Calculated properties

With HISS+SOC, we obtain for Ca6HfS8 (space group Fm-3m) a calculated direct gap E$_{g}$,dir of 3.695 eV.
Calculations on MgTe (space group F-43m) (+2.4% uniaxial strain along [110]) with LC-ωPBE yield a calculated direct gap E$_{g}$,dir of 7.758 eV. Experiment gives unstrained MgTe (F-43m) a band gap of 3.5 eV (quoted in the Experimental column of Table 1).
Calculations on CaY$_{2}$SnO$_{6}$ (space group R3, No. 146) ((10$\bar{1}$0) in-plane biaxial strain of +1.5%) with evGW0@r2SCAN yield a calculated direct gap E$_{g}$,dir of 5.850 eV.
Calculations on Ga$_{5}$N$_{2}$P$_{2}$As (space group Imm2, No. 44) with LDA yield a calculated direct gap E$_{g}$,dir of 0.377 eV.
Calculations on AgIn$_{4}$AlSe$_{8}$ (space group P$\bar{4}$2m, No. 111) with CAM-B3LYP yield a calculated direct gap E$_{g}$,dir of 4.017 eV.
With HSEsol, we obtain for ZrPtGe (space group F$\bar{4}$3m, No. 216) a calculated direct gap E$_{g}$,dir of 2.447 eV.
Calculations on BaCa$_{3}$O$_{4}$ (space group P4/mmm, No. 123) with HSE06 yield a calculated direct gap E$_{g}$,dir of 3.401 eV.
With HSE06, we obtain for MgInAlO$_{4}$ (space group Imma, No. 74) a calculated direct gap E$_{g}$,dir of 4.393 eV.
Calculations on CdZnSnSe$_{4}$ (space group I$\bar{4}$, No. 82) ((001) in-plane biaxial strain of +1%) with PBEsol+D3(BJ) yield a calculated direct gap E$_{g}$,dir of 0.774 eV.
Calculations on Lu$_{2}$Ga$_{2}$P$_{2}$SbAs (space group P2, No. 3) (constrained to the In$_{2}$Ga$_{2}$P$_{2}$SbAs lattice) with HSE06 yield a calculated direct gap E$_{g}$,dir of 1.227 eV.
Calculations on Zn$_{2}$STe (space group P3m1, No. 156) with revTPSS yield a calculated direct gap E$_{g}$,dir of 0.528 eV.
With evGW0@PBEsol, we obtain for ZnS (space group P3m1, No. 156) (+5.4% shear, axes [0001] and [1$\bar{1}$00]) a calculated direct gap E$_{g}$,dir of 3.411 eV. In the lab, unstrained ZnS (cubic, F-43m) shows a band gap of 3.68 eV (298 K).
With HSE06+D3(BJ), we obtain for I8BrCl3 (space group P1) (-1.5% biaxial strain in the (100) plane) a calculated direct gap E$_{g}$,dir of 2.395 eV, an energy relative to the unstrained structure of 1.011 meV/atom and a mean in-plane stress σ$_{∥}$ (positive = tensile) of -0.294 GPa.
Calculations on KNaZn$_{2}$As$_{2}$ (space group P$\bar{3}$m1, No. 164) (constrained to the KNaZn$_{2}$P$_{2}$ lattice) with HSE06 yield a calculated direct gap E$_{g}$,dir of 1.508 eV.
With r2SCAN+D3(BJ), we obtain for SrCuBiSe$_{3}$ (space group P2$_{1}$/m, No. 11) a calculated direct gap E$_{g}$,dir of 0.997 eV.
With HSE06, we obtain for La$_{4}$Se$_{3}$SCl$_{4}$ (space group Pm, No. 6) ((001) in-plane biaxial strain of -1.2%) a calculated direct gap E$_{g}$,dir of 2.214 eV.
Calculations on BeZnSe$_{2}$ (space group P3m1, No. 156) (-1.5% strain applied along the [0001] axis) with PBEsol yield a calculated direct gap E$_{g}$,dir of 2.306 eV.
With HSE06, we obtain for Sr$_{2}$HfS$_{4}$ (space group I4/mmm, No. 139) a calculated direct gap E$_{g}$,dir of 1.344 eV.
Calculations on Al$_{5}$AsSb$_{4}$ (space group R3m, No. 160) ((0001) in-plane biaxial strain of -1.6%) with HSE06 yield a calculated direct gap E$_{g}$,dir of 1.151 eV.
With HSE06+D3(BJ), we obtain for AlSiS (space group R$\bar{3}$m, No. 166) (+1.5% biaxial (0001) strain at constant perpendicular cell length) a calculated direct gap E$_{g}$,dir of 2.207 eV.
With PBEsol, we obtain for Cu$_{3}$Sc$_{3}$SiSe$_{8}$ (space group P$\bar{4}$, No. 81) (-3.6% biaxial (001) strain at constant perpendicular cell length) a calculated direct gap E$_{g}$,dir of 1.405 eV.
Calculations on Hg4SSeTe2 (space group P-42m) (on the lattice of Cd4SSeTe2) with SCAN0 (remark: doubtful: the run may have ended in a false, metastable or unconverged electronic or spin state) yield a calculated direct gap E$_{g}$,dir of 0.461 eV.
Calculations on Al2Ga2SbAs3 (space group Pmm2) with MGGAC yield a calculated direct gap E$_{g}$,dir of 1.728 eV.
Calculations on Cd$_{2}$OS (space group Cm, No. 8) with HSE06 yield a calculated direct gap E$_{g}$,dir of 1.207 eV.
Calculations on Ge$_{2}$Si (space group I$\bar{4}$m2, No. 119) (+4.5% shear, axes [001] and [110]) with HSE06 yield a calculated direct gap E$_{g}$,dir of 0.884 eV.
With rVV10, we obtain for BiSbSe$_{2}$Te (space group P2$_{1}$/m, No. 11) (2 GPa) a calculated direct gap E$_{g}$,dir of 0.231 eV. When BiSbSe2Te (tetradymite solid solution, R-3m) at ambient pressure is measured, the band gap is 0.3 eV (77 K, scanning tunneling spectroscopy).
Calculations on GeSnSSe (space group Cm, No. 8) with LDA yield a calculated direct gap E$_{g}$,dir of 0.606 eV.
With LDA, we obtain for MgCd2Zn2Te5 (space group Imm2) a calculated direct gap E$_{g}$,dir of 0.876 eV.
Calculations on Ag$_{3}$AuSe$_{2}$ (space group R$\bar{3}$c, No. 167) (constrained to the Na$_{3}$AuSe$_{2}$ lattice) with PBEsol yield a calculated direct gap E$_{g}$,dir of 0.933 eV. Experiment gives unstrained Ag3AuSe2 (I4132) a band gap of 0.9 eV (powder, diffuse reflectance).
With BEEF-vdW, we obtain for RbHS (space group Cmc2$_{1}$, No. 36) (3 GPa) a calculated direct gap E$_{g}$,dir of 3.865 eV.
Calculations on Sc$_{2}$AlGaN$_{4}$ (space group C2/m, No. 12) with DD-RSH-CAM yield a calculated direct gap E$_{g}$,dir of 3.229 eV.
Calculations on MgCd4S2Se3 (space group Imm2) (-3% biaxial strain in the (001) plane) with HSE06 yield a calculated direct gap E$_{g}$,dir of 1.909 eV.